Simulation summary

crystal	symmetry	system	functional	result	experimental value
Ba2 Bi1 Mn2 Sb3	Imm2, No. 44	-	r2SCAN+rVV10	theoretical band gap 0.10 eV	-
Cs7 I39 Sr17	P1, No. 1	-	r2SCAN+rVV10	magnetic moment 0.00 μB/atom	-
As2 Ni1 Rb1 V1	P4/nmm, No. 129	-	r2SCAN	volume 22.7 Å³/atom	-
Ce2 Sb3 Y3	P4/mmm, No. 123	-	PBE	magnetic moment 0.00 μB/atom	-
Mn1 O3 Pt1	R-3, No. 148	-	r2SCAN	magnetisation μ0M in r2SCAN 0.00 T	-
BeB11C3	Cm	-	r2SCAN	volume 7.5 Å³/atom	-
Cd1 Cs1 K1 Te2	I-4m2, No. 119	-	HSEsol	formation energy -0.80 eV/atom	-
Al1 Te3 Th1	R-3, No. 148	-	HSE06	theoretical band gap 1.24 eV	-
Al6 Nb1 Sc1	P4/mmm, No. 123	-	r2SCAN	density 3.75 g/cm³; energy above competing phases 78 meV/atom; cohesive energy 4.40 eV/atom; states at Fermi level 0.38 per eV per atom	-
LuTiO2	Fm-3m	-	r2SCAN	volume 10.7 Å³/atom	-
SnSi3Te6	R-3m	-	PBE	magnetic moment 0.00 μB/atom	-
Na2LiVO4	Pc	-	r2SCAN	magnetic moment 0.00 μB/atom	-
K1 S2 V1	I-42d, No. 122	-	PBE	formation energy -1.00 eV/atom	-
HgO	R-3	-	r2SCAN+rVV10	theoretical least direct gap 2.11 eV	-
Ba2 S4 Se1 V1	C2/m, No. 12	-	HSE06	theoretical band gap 1.54 eV	-
NbO-type WN	-	-	r2SCAN	bulk modulus 374 GPa	WN (P-6m2): bulk modulus = 342 GPa (powder, hydrostatic volume compression)
Cl9 Fe2 Ga5	I4mm, No. 107	-	r2SCAN+rVV10	volume 22.8 Å³/atom	-
Re1 Se1 Te1	F-43m, No. 216	-	HSE06	theoretical band gap 0.61 eV	-
Nb1 Se2	P63/mmc, No. 194	-	vdW-DF-cx	formation energy -0.88 eV/atom	-
Cd2 Rb5 Tl11	Amm2, No. 38	-	r2SCAN+rVV10	magnetic moment 0.00 μB/atom	-
As3 Cl1 Hg2	C2/c, No. 15	start: r²SCAN	GW (G0W0@r2SCAN)	theoretical band gap 1.65 eV	-
Ca1 Fe1 Mo2 O8	P2/c, No. 13	-	r2SCAN+U	density 4.87 g/cm³	-
B6 Br1 K3 O10	R3m, No. 160	-	r2SCAN	shear modulus 37 GPa; Young's modulus 92 GPa	-
OsAl2	I4/mmm	-	r2SCAN	density 9.79 g/cm³; energy above competing phases -87 meV/atom; cohesive energy 5.73 eV/atom	-